First-principles data

compound & space group & case & functional & remark & result & experimental value \\
\hline
NaSnAlF6 & P1 & - & DD-r2SCANH & - & calculated E_gap 8.02 eV & - \\
FePt2Sb & I4/mmm, #139 & - & PBEsol+DMFT & - & largest persistent d-electron local moment in the paramagnet 2.518 μB; largest instantaneous d-shell magnetic moment 2.693 μB & - \\
zinc telluride & P6422, #181 & ε_biax = +2.4% in the (11-20) plane & WC & - & volume per atom 25.6 A^3/atom & unstrained ZnTe (F-43m): volume 28.22 Å³/atom (diffraction) \\
Cs2ZnGeTe4 & I-42m, #121 & at the lattice parameters of Cs2ZnSnTe4 & DD-r2SCANH & - & calculated E_g^dir 2.400 eV & - \\
Be4SeTe3 & P-4m2, #115 & under 6 GPa pressure & DFT-LDA & - & volume per atom 18.7 A^3/atom & - \\
TiPtAu & P4/nmm, #129 & - & PBEsol+DMFT & - & largest persistent d-electron local moment in the paramagnet 0.108 μB; largest instantaneous d-shell magnetic moment 1.570 μB; quasiparticle mass renormalization 1.115 & - \\
In2Al2N3P & Pmm2, #25 & - & r²SCAN & - & DOS within ~0.2 eV of E_F 0.062 states/eV per atom & - \\
Mo2PdSi3 & Amm2, #38 & at the lattice parameters of Mo2GeSi3 & SevenNet-l3i5 (machine-learned potential) & - & lowest ω_opt(Γ) (< 0 if imaginary) 51.99 cm⁻¹ & - \\
KZn2AlO4 & I-42m, #121 & - & PBEsol on HSE06 bands + SOC & - & direction-averaged μ_e at room temperature 134.6 cm²/Vs; electron mobility in the ab plane at room temperature 144.5 cm²/Vs; 300 K electron mobility along the crystallographic c-axis 114.8 cm²/Vs & - \\
MgCdHg3Se5 & R3m, #160 & - & r²SCAN & - & mass density 6.548 g cm⁻³; avg. NN distance r_NN 2.642 Å; unit-cell edge length a 4.340 Å; lattice parameter c 52.85 Å; avg. NN distance at the Se site (4 neighbors) 2.654 Å & - \\
niobium tetrafluoride & I4/mmm, #139 & ε_[100] = -1%, uniaxial & vdW-DF-cx & - & DOS within ~0.2 eV of E_F 0.699 states/eV per atom; strain energy E_s 1.251 meV atom⁻¹; σ (uniaxial, tension positive) -2.955 GPa & - \\
YNi2Ga2C & P4/mmm, #123 & - & GGA-PBEsol & - & elastic stiffness c33 246.6 GPa; elastic stiffness c44 82.78 GPa; ν_H 0.280; longitudinal wave speed c_L in a polycrystal 5.936 km/s; transverse elastic wave velocity in the polycrystal 3.281 km/s; Debye temperature Θ_D from the average sound velocity 457.9 K & - \\
BeZnS2 & P-4m2, #115 & under 6 GPa pressure & GW (G0W0 from PBE) & - & calculated E_g^dir 4.309 eV & - \\
Sc4PTe4 & C2/m, #12 & - & HSE & - & calculated E_gap 0.00 eV & - \\
Ag2Zn2In2Te3Se3 & P1, #1 & - & r²SCAN & - & highest zone-center phonon frequency of the computed cell 215.6 cm⁻¹; enthalpy of mixing ΔH_mix from the Cm end members AgZnInTe3 and AgZnInSe3 10.69 meV atom⁻¹ & - \\
MnCoB & Ima2, #46 & - & r2SCAN+rVV10 & - & magnetization M 1.35 μB/atom & - \\
niobium diselenide & P63/mmc, #194 & - & SCAN+rVV10 & - & ΔE_f -0.92 eV/atom & - \\
HfNb2RuN4 & P3m1, #156 & - & GGA-PBEsol & without LO-TO splitting & top zone-centre optical mode 647 cm⁻¹ & - \\
GaAlN2 & P4/mmm, #123 & - & GGA-PBEsol & - & lowest ω_opt(Γ) (< 0 if imaginary) 224.4 cm⁻¹ & - \\
ramsdellite TiO2 & Pnma & +2.4% biaxial strain in the (100) plane & r2SCAN+D3(BJ) & - & calculated E_gap 2.85 eV & unstrained TiO2 (anatase, I41/amd): band gap 3.2 eV (bulk value) \\
Rb5ClI4 & Immm, #71 & - & GGA-PBEsol & - & incompressibility 12 GPa & - \\
Ba2SnGe & Amm2, #38 & ε_biax = +0.75% in the (001) plane & GGA-PBEsol & without LO-TO splitting & top zone-centre optical mode 163 cm⁻¹ & - \\
MgCdGe2As4 & I-4, #82 & ε_[100] = +2%, uniaxial & HSE & - & lowest ω_opt(Γ) (< 0 if imaginary) 60.26 cm⁻¹ & - \\
CdHg4Te5 & I-4, #82 & - & PET-OMAD-S (machine-learned potential) & - & Hill-averaged shear modulus G_H 9.73 GPa; E_VRH 26.89 GPa; elastic stiffness c11 48.21 GPa; elastic stiffness c12 30.91 GPa; elastic stiffness c13 35.00 GPa; elastic stiffness c33 44.40 GPa & Hg0.8Cd0.2Te (alloy, F-43m): Young's modulus 48.1 GPa (single crystal, (111) face, Bridgman-grown) \\
Ta2MoIr & Fm-3m, #225 & - & rVV10 & - & DOS within ~0.2 eV of E_F 0.768 states/eV per atom; average band velocity magnitude at E_F 4.069 10⁵ m/s & - \\
ZrZnGa2 & P4/mmm, #123 & under 1.5 GPa pressure & HISS & - & DOS within ~0.2 eV of E_F 0.202 states/eV per atom; average band velocity magnitude at E_F 10.46 10⁵ m/s & - \\
VNb & Cmmm, #65 & - & PET-OMAD-S (machine-learned potential) & - & volume per atom 15.3 A^3/atom & - \\
Ga6PAs4Sb & P3m1, #156 & - & r²SCAN & - & ΔE_f -0.39 eV/atom & - \\
MgTiIrGa & F-43m, #216 & - & PET-OMAD-S (machine-learned potential) & - & incompressibility 150 GPa & - \\
ZrW2MoSi8 & Pmmm, #47 & - & GGA-PBEsol & - & resistivity ρ at 300 K 17.1 uOhm cm & - \\
C3Si & Pmma, #51 & - & HSE & - & calculated E_g^dir 1.665 eV & - \\
Hg2Zn5STe6 & R3m & - & GGA-PBEsol & - & incompressibility 49 GPa & - \\